DFT results

Within SevenNet-0 (machine-learned potential), Cu₂CdSnO₄ (I4mm, #107) is found to have a volume per atom of 12.6 Å3/atom.
Sc₂O₂Se (I4/mmm, #139) (at p = 10 GPa) was studied in PBE, where its volume per atom equals 13.8 Å3/atom.
ordered Mo₀.₅W₀.₅PBr (P6̄m2, #187) was studied in LDA, where its volume per atom equals 17.5 Å3/atom.
In the lab, YN (Fm-3m) shows a volume of 14.65 Å³/atom (diffraction). Within PET-OMat-S (machine-learned potential), B1 YN is found to have a volume per atom of 14.7 Å3/atom.
ordered Mg₀.₂Hg₀.₂Zn₀.₆S (R3m, #160) was studied in PBEsol, where its volume per atom equals 21.1 Å3/atom.
When unstrained CuH (P63mc) is measured, the volume is 8.36 Å³/atom (diffraction). wurtzite CuH (-2% biaxial strain parallel to (101̄0)) was studied in PBEsol, where its volume per atom equals 7.7 Å3/atom.
Sn₅Te₄ (I4/mmm, #139) was studied in MACE-MPA-0 (machine-learned potential), where its volume per atom equals 33.9 Å3/atom.
Within rev-vdW-DF2, TaReSe₄ (P3̄m1, #164) (at p = 6 GPa) is found to have a volume per atom of 19.2 Å3/atom.
V2SeS (P-6m2) was studied in PBE, where its volume per atom equals 14.6 Å3/atom.
Within PET-MAD-S 1.6 (machine-learned potential), HfNb₃Si₄ (Pmmm, #47) (at p = 12 GPa) is found to have a volume per atom of 15.0 Å3/atom.
B₂NP (P3m1, #156) (-1% uniaxial deformation along [11̄00]) was studied in BLYP, where its volume per atom equals 9.0 Å3/atom.
TaNbO5 (Pm) was studied in PBE+U, where its volume per atom equals 14.1 Å3/atom.
Cs₄Si₃S₃ (Fmm2, #42) was studied in PET-OMAD-S (machine-learned potential), where its volume per atom equals 33.8 Å3/atom.
Nb₂Se₅ (I4/mmm, #139) (at p = 3 GPa) was studied in GFN1-xTB (tight binding) (remark: doubtful: it relaxed to a cell whose proportions differ from the given one's by over 8%), where its volume per atom equals 35.3 Å3/atom.
When PbZrO3 (Pbam) at ambient pressure is measured, the volume is 14.25 Å³/atom (300 K, diffraction). PbZrO₃ (Pm3̄m, #221) (at p = 6 GPa) was studied in PBEsol, where its volume per atom equals 13.8 Å3/atom.
When RbAu4In6 (P-6m2) is measured, the volume is 23.05 Å³/atom (293 K, diffraction). Within r2SCAN, RbAu₄In₆ (P6̄m2, #187) is found to have a volume per atom of 23.7 Å3/atom.